Simulation summary

Compound & Symmetry & Case & Theory & Remark & Result & lab value \\
\hline
gas-phase dissociative ionization e⁻ + CF3CF=CHF → CF3CFCF⁺ (rearranged) + H + 2 e⁻ & - & parent molecule: (Z)-1,2,3,3,3-pentafluoropropene & CCSD(T)//ωB97X-D3(BJ) & - & 0 K thermochemical threshold energy 12.54 eV & - \\
the reaction ring-C6* → chain-C6* on Ru/Si-terminated CsCl-type RuSi(110) & - & chain-C6: a chain of bare carbon atoms, ring-C6: a ring of bare carbon atoms & RPBE//rev-vdW-DF2 & the surface itself rearranges & intrinsic activation energy of the surface step, from the adsorbed reactant 1.50 eV & - \\
sixfold-coordinated site on GaF3(01-12) & - & reaction Ga(acac)* + 2 F* → Ga vacancy + GaF2(acac)(g) at a top Ga atom (originally bonded to 6 F), lateral cell area of 2.01 nm² & r2SCAN+rVV10 & not checked against measurements & energy to desorb the etch product 4.81 eV & - \\
clean W(110) & - & O atom (bonded to C, and to 2 W of the surface) of intact adsorbed MeCHO, surface concentration Γ = 0.88 nm⁻² & r2SCAN ΔSCF on r2SCAN+rVV10 geometries & its lab check passed, but had no case like this & binding energy E_b of the oxygen 1s level with respect to the Fermi energy after calibration to one experimental line 531.44 eV & - \\
clean Cu(111) & - & full inhibitor layer of butylsilane (bound by SiH3(nBu) → SiC4H11* + ½ H2), 1.48 nm² supercell, coverage of 6.1 molecules/nm² & r2SCAN+rVV10 & a denser layer of further products may form & work function (WF) 3.51 eV & - \\
elementary step *MoF5 + *AlH2 → *MoF4 + *AlH2F on the Mo(110) surface & - & - & harmonic transition-state theory on RPBE//rev-vdW-DF2 & - & log10 of the forward rate constant in site⁻¹ s⁻¹ at 200 °C and unit coverages 3.6; log10 of the forward rate constant in site⁻¹ s⁻¹ at 300 °C and unit coverages 4.9; log10 of the forward rate constant in site⁻¹ s⁻¹ at 400 °C and unit coverages 5.9; 300 °C reverse rate constant per site at unit coverages, log10(k/s⁻¹) -7.1 & - \\
Cu_4 cluster on low-cristobalite SiO2(101) with 4.9 single silanol groups per square nanometre & - & unreacted with the surface & HSE06+D3(BJ)//r2SCAN+rVV10 & the same calculation in r2SCAN+rVV10 missed its lab check; the flat form isn't level & energy of the heaped or upright form less the flat-lying form 0.03 eV & - \\
gaseous CuCl(SMe2) & - & name: chloro(dimethyl sulfide)copper & ωB97M-V//ωB97X-D3(BJ) & - & Cl 3p component of the MO emptied upon vertical ionization 46 %; Cu 3d component of the MO emptied upon vertical ionization 45 %; S 3p component of the MO emptied upon vertical ionization 4 %; RMS radius of the orbital vacated by vertical ionization 1.6 Å & - \\
w-Al0.67Sc0.33N with 12.5% Si and 4.17% compensating vacancies on the cation sublattice & - & zero stress, one Al24Sc16Si6N48 SQS supercell, best unconstrained minimum-energy path found for switching 48 f.u. & r2SCAN meta-GGA & not checked against measurements & switching barrier E_b 42.3 meV per formula unit & - \\
Ru & Fm-3m & in tension along [111], other stresses relaxed & r2SCAN meta-GGA & past the first instability in r2SCAN & ε_trans (⊥ load, ⊥ [1-10]) at ε_axial = +5% -0.8 %; ε_trans (⊥ load, ⊥ [1-10]) at ε_axial = +7.5% -1.1 %; ε_trans (⊥ load, ⊥ [1-10]) at ε_axial = +10% -1.4 %; ε_trans (⊥ load, ⊥ [1-10]) at ε_axial = +12.5% -1.7 %; ε_trans (⊥ load, ⊥ [1-10]) at ε_axial = +15% -2.0 %; ε_trans (⊥ load, ⊥ [1-10]) at ε_axial = +17.5% -2.3 % & - \\
one Rh atom on free-standing monolayer 1H-TaS2 with O in place of one S of the upper face & - & - & RPBE on rev-vdW-DF2 geometries & not checked against measurements & barrier to cross the sheet from its most stable binding site 3.37 eV & - \\
van der Waals stack of 7 WSe2 sheets in the order AbA, BcB, CaC, AbA, BcB, CaC, AbA & - & stacking listed bottom to top, anions in uppercase & optB86b-vdW & not checked against measurements & ΔV (electrostatic potential averaged over atomic sites, layer 2 − layer 1, counted from the bottom) -41.0 mV; ΔV (electrostatic potential averaged over atomic sites, layer 3 − layer 2, counted from the bottom) -50.8 mV; ΔV (electrostatic potential averaged over atomic sites, layer 4 − layer 3, counted from the bottom) -50.8 mV; ΔV (electrostatic potential averaged over atomic sites, layer 5 − layer 4, counted from the bottom) -50.8 mV; ΔV (electrostatic potential averaged over atomic sites, layer 6 − layer 5, counted from the bottom) -50.9 mV; ΔV (electrostatic potential averaged over atomic sites, layer 7 − layer 6, counted from the bottom) -58.6 mV & - \\
reaction RuFCl3(g) + e⁻ → RuCl3(g) + F⁻(g) & - & - & r2SCAN-D4//ωB97X-D3(BJ) & not checked against measurements; a ground state's spin is unsure & 0 K thermochemical threshold energy 0.08 eV & - \\
H-Ge(100) surface (2×1, 1 H on each dimer atom) & - & etch step (*Ge)2GeF2 + H2O(g) → (*Ge)GeF2(OH) + *GeH (H2O breaking the Ge-Ge back bond; once the site has reacted with 1 HF), periodic slab with a lateral area of 1.28 nm² & r2SCAN+rVV10 & - & equilibrium length of the product's new Ge-O bond 1.78 Å; equilibrium length of the product's new Ge-H bond 1.55 Å & - \\
substitutional N at the O site in a-InGaZnO with In:Ga:Zn = 2:1:3 & - & net defect charge -1, nitrogen as nitride, bound to gallium at 1.87 Å and to three zinc atoms at 1.93, 1.94 and 1.97 Å & r2SCAN meta-GGA & a learned potential made the glass & largest harmonic vibrational wavenumber with only the defect atoms free to move 676 cm-1; Bader charge of that N -1.56 e & - \\
amorphous indium gallium zinc oxide with an atomic ratio of In:Ga:Zn = 4:1:1 & - & In atom (bonded to 5 O; to 6 O without the defect; 1.94 Å from the defect) at an O vacancy (charge 0; the missing O was bonded to 3 In and 1 Zn; nearest metals In at 1.9 Å, In at 2.0 Å, In at 2.4 Å, Zn at 2.7 Å and Ga at 3.6 Å) & LAK on r2SCAN geometries & such values missed their lab check, which had only other elements; a learned potential made the glass; it may ionize in a larger cell & ¹¹⁵In NQCC (C_Q) -146 MHz & - \\
amorphous InGaZnO4 & - & In atom (bonded to 5 O; 3.80 Å from the defect) at an O vacancy holding two H (charge +2; as one H on metal and a hydroxyl; the missing O was bonded to 1 In, 1 Ga and 1 Zn; nearest metals Ga at 1.8 Å, In at 2.4 Å, Zn at 2.5 Å, Zn at 3.0 Å and Ga at 3.6 Å) & LAK on r2SCAN geometries & such values missed their lab check, which had only other elements; a learned potential made the glass & ¹¹⁵In NQCC (C_Q) 166 MHz & - \\
NbAl3 & I4/mmm & D022 structure, in tension along [110], other stresses relaxed & DFT (PBEsol) & - & true tensile stress at 15% strain 24.5 GPa; true tensile stress at 17.5% strain 25.5 GPa; true tensile stress at 20% strain 25.8 GPa; true tensile stress at 22.5% strain 25.0 GPa & - \\
the gas-phase dissociation CrF2⁺ → CrF + F⁺ & - & - & ωB97M-V//ωB97X-D3(BJ) & not checked against measurements & dissociation energy at 0 K 12.82 eV & - \\
an extra In atom in organosilicate glass (SiCOH) with one methyl group to three Si & - & mean over cells' lowest sites & DD-PBE0 on r2SCAN geometries & not checked against measurements; the glass is a bond-switching model & (2+/+) level relative to the valence band maximum 2.06 eV; (+/0) level relative to the valence band maximum 6.93 eV & - \\
amorphous-phase Ga2O3 & - & O atom (bonded to 3 Ga; 2.75 Å from the defect) at an O vacancy (charge 0; the missing O was bonded to 3 Ga; nearest metals Ga at 1.5 Å, Ga at 1.7 Å, Ga at 2.2 Å, Ga at 3.3 Å and Ga at 3.5 Å) & r2SCAN meta-GGA & such values missed their lab check; a learned potential made the glass & ¹⁷O quadrupolar coupling constant C_Q 6.52 MHz; quadrupole asymmetry parameter η 0.60 & - \\
gas-phase reaction GaH3 + H2S → GaH2(SH) + H2 & - & - & transition-state theory on ωB97M(2)//PBE0-D3(BJ) & not checked against measurements; the barrier from the reactants' complex may be much higher & log10 of the reaction frequency per molecule (s⁻¹) in 100 Pa of co-reactant at 200 °C -1.0; log10 of the reaction frequency per molecule (s⁻¹) in 100 Pa of co-reactant at 300 °C -0.2; log10 of the reaction frequency per molecule (s⁻¹) in 100 Pa of co-reactant at 400 °C 0.4 & - \\
interstitial N at the coincidence interface of tetragonal WSi2(110) with Ti-terminated TiN(111) & - & one solute atom per 0.71 nm², matched at 4:9 surface cells, rotated by 0.2°, TiN strained by 1.2% and 0.4% & r2SCAN meta-GGA & this method missed its lab check; an idealized interface, with no sites tried inside the TiN; the conductor would break within itself first & free-surface minus interface segregation energy per solute atom (Rice-Wang, negative = embrittling), with the solute on the WSi2 fracture surface -0.79 eV; change in Griffith work of interfacial separation due to the solute, per unit area, solute on the WSi2 free surface after cleavage -0.18 J m-2 & - \\
the gas-phase dissociative ionization e⁻ + AlMeBr2 → AlBr2⁺ + CH3 + 2 e⁻ & - & - & CCSD(T)//ωB97X-D3(BJ) & not checked against measurements & 0 K thermochemical threshold energy 11.06 eV & - \\
YNiIn2 & Cmcm & axes a < c < b & r2SCAN meta-GGA & - & unit-cell parameter a 4.316 Å; cell parameter along the b axis 10.458 Å; c-axis lattice parameter 7.303 Å & a = 4.315, b = 10.42, c = 7.3 Å (diffraction, on the paper's own axes) \\
an isolated pair of neutral Co and Cd atoms & - & lowest electronic state found, relative to the separate atoms & scalar-relativistic LDA & not checked against measurements & two-body interaction energy at 2.2 Å separation -0.658 eV; two-body interaction energy at 2.4 Å separation -0.957 eV & - \\
NiGe2 & Cmce & structure relaxed with r2SCAN, axes chosen so that a > b > c & r2SCAN + SOC & - & Fermi velocity averaged over the Fermi surface 7.09 ×10⁵ m/s & - \\
gas-phase dissociative ionization e⁻ + Hacnac → CH3NHC(CH3)CHCO⁺ + CH3 + 2 e⁻ & - & parent molecule: 4-methylamino-3-penten-2-one & ωB97M-V//ωB97X-D3(BJ) & - & 0 K thermochemical threshold energy 9.09 eV & - \\
gaseous MoCl(CO)2⁻ & - & anion of: dicarbonylchloromolybdenum & ωB97M-V//ωB97X-D3(BJ) & - & multiplicity of the most stable spin state 3 & - \\
antipolar orthorhombic (Pbca) ZrO2 doped with 3.12 cat.% Sr, charge-compensated by oxygen vacancies on 1.56% of the O sites & - & ε_xx = ε_yy = +2% referred to the polar phase's (111) plane, this phase's own lowest-energy orientation, one SQS realization, Zr31SrO63 & DFT (PBEsol) & not checked against measurements & energy relative to the polar o-phase (Pca2_1) film -0.7 meV per formula unit & - \\
orthorhombic PtGe & - & crystal structure from r2SCAN, cell edges b, a, c in order of increasing length & PBEsol + Boltzmann transport with a constant relaxation time & the same calculation in r2SCAN missed its lab check on Hall coefficients for a constant mean free path; the mean Hall coefficient's sign depends on the scattering that is assumed & ordinary low-field Hall coefficient R_H for B ∥ a at 295 K (negative for electrons) 0.909 ×10⁻¹⁰ m³/C; ordinary Hall coefficient for B ∥ b and ω_cτ ≪ 1 at 295 K (R_H < 0 for electrons) -2.27 ×10⁻¹⁰ m³/C; ordinary weak-field Hall coefficient at 295 K with the field along the c axis (negative for electron-like carriers) 3.08 ×10⁻¹⁰ m³/C; 295 K ordinary Hall coeff. (low field, avg. over directions, − for electrons, + for holes) 0.571 ×10⁻¹⁰ m³/C & - \\
gas-phase dissociation Hf(OMe)4(AsH3)⁻ (rearranged) → Hf(OMe)4⁻ + AsH3 & - & - & ωB97M-V//ωB97X-D3(BJ) & not checked against measurements & dissociation energy at 0 K 0.91 eV & - \\